Calculated properties

V10Mo intermetallic (C2/m, No. 12), (001) slab, 5.6 Å thick layer by PBEsol → work function 3.76 eV
Cd5ZnSe2Te4 (P3m1), Sb substituting for Te (site 2 of 4), 1 in 16 by r2SCAN → lattice constant a 4.470 Å, lattice constant c 22.11 Å, mean distance from the doped site to its 4 nearest neighbours 2.724 Å, change in volume per atom -0.141 %
platinum aluminum germanide Pt7AlGe2 (I4/mmm, No. 139), (100) slab, 4.0 Å thick layer by r2SCAN+D3(BJ)-ATM → work function 5.06 eV
TiTa2Nb3Ru6 intermetallic (I4mm, No. 107) by AM05 (remark: doubtful: the average over energy may be far from the value at the Fermi level itself, and can even change the other way) → density of states within about 0.4 eV of the Fermi level 0.800 states/eV per atom
rubidium potassium manganese fluoride RbKMnF6 (F-43m, No. 216), (110) slab, 5.9 Å thick layer by HSE06 → net magnetic moment 0.33 μB per atom
Cu3Al intermetallic (P63/mmc, No. 194), (0001) slab, 8.4 Å thick layer by HSE12s (remark: doubtful: it includes the strain energy of another functional's geometry) → surface energy 1.27 J/m²
In3AsSSe2 (Pmn21, No. 31), (100) slab, 4.1 Å thick layer by BEEF-vdW (remark: doubtful: it includes the strain energy of another functional's geometry) → surface energy 0.32 J/m²
bismuth sulfide Bi2S3 (R-3c, No. 167) by LDA → volume 26.8 Å³ per atom [experiment: Bi2S3 (Pnma): volume 24.91 Å³/atom (diffraction)]
In5AlAs2Sb4 (Pm), neutral In-on-Sb antisite (site 1 of 4), 24-atom cell, from the pure elements by r2SCAN (remark: doubtful) → formation energy 1.59 eV
Ru2PtAl3 intermetallic (Cmmm, No. 65), N_i^×, calculated in a cell of 24 atoms by r2SCAN → largest shift of a host atom 0.290 Å
SrMnTeO6 (P312, No. 149), H_i^×, calculated in a cell of 27 atoms by HSE06 (remark: doubtful) → calculated widest gap near the Fermi level 1.355 eV
Mo4Rh5Zn intermetallic (P4/mmm, No. 123), (101) slab, 8.1 Å thick layer by PBEsol → density of states within about 0.2 eV of the Fermi level 0.901 states/eV per atom
Pb5SSe2Te2 (Fmm2), Br substituting for Te (site 1 of 2), 1 in 6 by r2SCAN (remark: doubtful) → substitution energy -0.27 eV
In3Al3P5Sb (Cm), neutral P vacancy (site 4 of 5), 36-atom cell by r2SCAN → mean outward shift of the defect site's first shell of neighbours -0.113 Å, largest shift of a host atom 0.590 Å
ScZr2Zn6 (P6/mmm) by PET-MAD-S 1.6 (machine-learned potential) → elastic constant C44 51.09 GPa, Poisson's ratio (Hill average) 0.273, longitudinal speed of sound in a polycrystal 4.736 km/s, transverse speed of sound in a polycrystal 2.644 km/s, elastic Debye temperature 340.6 K
In3BNP3 (Cm, No. 8) by MACE-MPA-0 (machine-learned potential) → shear modulus (Hill average) 21.87 GPa, Young's modulus (Hill average) 59.04 GPa, highest zone-centre vibration of the computed cell 662.5 cm⁻¹, Poisson's ratio (Hill average) 0.350, longitudinal speed of sound in a polycrystal 4.356 km/s, transverse speed of sound in a polycrystal 2.092 km/s
Au3In2Bi intermetallic (Cmcm, No. 63) by SevenNet-l3i5 (machine-learned potential) → lowest optical phonon at the zone centre (negative if imaginary) 36.48 cm⁻¹
Sc4Rh5In intermetallic (P4/mmm, No. 123), (110) slab, 9.1 Å thick layer by HISS → calculated band gap 0.00 eV
ordered Sn0.125Si0.875 (P21/m, No. 11), V_Si^× (site 6 of 7), calculated in a cell of 32 atoms by TM → density of states within about 0.4 eV of the Fermi level 0.161 states/eV per atom
tantalum titanium silicide TaTiSi2 (R-3m, No. 166), (11-20) slab, 5.4 Å thick layer by PET-OMat-S (machine-learned potential) → surface energy 1.79 J/m²
SrMgAgAl2 intermetallic (Imm2, No. 44), V_Sr^×, pure-element reservoirs, 25-atom supercell by r2SCAN+D3(BJ) → formation energy 3.50 eV
cesium lithium cadmium oxide CsLiCdO2 (P-1, No. 2), (010) slab, 22.5 Å thick layer by PBEsol → ionization potential 3.80 eV
FrPbCO3F (P-6m2, No. 187), V_Fr^×, calculated in a cell of 28 atoms by r2SCAN+rVV10 (remark: doubtful) → net spin moment of the cell 0.034 μB, largest spin moment on one atom 0.004 μB
tungsten molybdenum carbide W4Mo2C3 (Cm, No. 8) by r2SCAN+SOC → density of states within about 0.4 eV of the Fermi level 0.551 states/eV per atom